Calculated properties

Li₂PbI₄ (Imma) was studied in PET-OMat-S (machine-learned potential), where its lowest optical phonon at the zone centre (negative if imaginary) equals -127.1 cm⁻¹.

Within PBE0, AuCuS (Cmcm) is found to have a calculated band gap of 1.54 eV.

LiYbAu₂P₂ (P3̄m1) was studied in DFT (PBEsol) (remark: without LO-TO splitting), where its highest zone-center phonon frequency equals 294 cm-1.

Within vdW-DF2, Ir₃Co (C2/m) (parallel spin configuration) (remark: doubtful) is found to have a net magnetic moment of 0.41 μB/atom.

PdGaSn (R3m) was studied in PET-OMat-S (machine-learned potential), where its formation energy equals -0.25 eV/atom.

Within PET-OMat-S (machine-learned potential), GaAl₆BN₈ (P3m1) (remark: without LO-TO splitting) is found to have a highest zone-center phonon frequency of 1104 cm-1.

USbS (P4/nmm) was studied in HSE06 hybrid DFT, where its volume equals 24.8 Å³/atom.

Within MN15, ordered Mg₀.₈Zn₀.₂Se (R3̄m) is found to have an onset of strong absorption (10 per μm) of 5.383 eV, a reflectance at 589 nm of 16.16 %, a refractive index at 589 nm of 2.344, an extinction coefficient at 589 nm of 0.000, a refractive index at 193 nm of 3.315 and an extinction coefficient at 193 nm of 0.730.

Within DFT (PBEsol), PdZn₂Al (P6₃/mmc) is found to have a formation energy of -0.39 eV/atom.

Within BEEF-vdW, Ag₃BiO₆ (Cmmm) is found to have a volume of 14.3 Å³/atom.

Cd₄Hf₃SnO₁₂ (P1̄) (uniaxially strained by +3% along [001]) was studied in N12-SX, where its calculated smallest direct gap equals 3.793 eV and its median energy of the optical transitions equals 9.732 eV.

UPb (P4/mmm) was studied in DFT (PBEsol), where its volume equals 25.2 Å³/atom. Experiment gives UPb (I41/amd) a volume of 27.57 Å³/atom (diffraction).

Within DFT-LDA, ordered Zr₀.₅Ti₀.₅Ir₃ (Fm3̄m) is found to have a volume of 14.4 Å³/atom.

Within DFT (PBEsol), Ba₂SrCaS₄ (P2/m) is found to have a bulk modulus of 51 GPa.

Within PET-OMat-S (machine-learned potential), MgSiBi₂ (P4/mmm) (remark: without LO-TO splitting) is found to have a highest zone-center phonon frequency of 146 cm-1.

Within HSE06 hybrid DFT, Bi₆S₂Te₇ (C2/m) is found to have a calculated smallest direct gap of 0.983 eV.

U₂OsC₂ (I4/mmm) (+2.4% biaxial strain parallel to (001)) was studied in DFT (PBEsol) (remark: doubtful), where its net magnetic moment equals 0.05 μB/atom.

Within r2SCAN meta-GGA, Zr₂Nb₂Cr₆CoNi (P2/m) is found to have a volume of 14.0 Å³/atom.

MnRuBi₃ (Cmmm) was studied in DFT (PBEsol), where its volume equals 23.7 Å³/atom.

Within TPSS, Sr₂Ti₂P₂OF₂ (I4/mmm) is found to have a density of states within about 0.2 eV of the Fermi level of 0.399 states/eV per atom.

Within r2SCAN meta-GGA, Ru3RhNiAl5 (P4mm) is found to have a bulk modulus of 208 GPa.

Within HSE06 hybrid DFT, InAl₃PAs₃ (Pmm2) (uniaxially strained by -0.8% along [001]) is found to have a calculated smallest direct gap of 1.980 eV, an energy relative to the unstrained cell of 0.349 meV/atom and a uniaxial stress, positive in tension of -0.586 GPa.

Within mTASK, Mn₃Sn (Pm3̄n) (remark: not the ground state) is found to have a net magnetic moment of 3.10 μB/atom.

Within HISS, neptunium(III) iodide (NpI₃) (P6₃/m) (remark: not the ground state) is found to have a calculated band gap of 3.30 eV.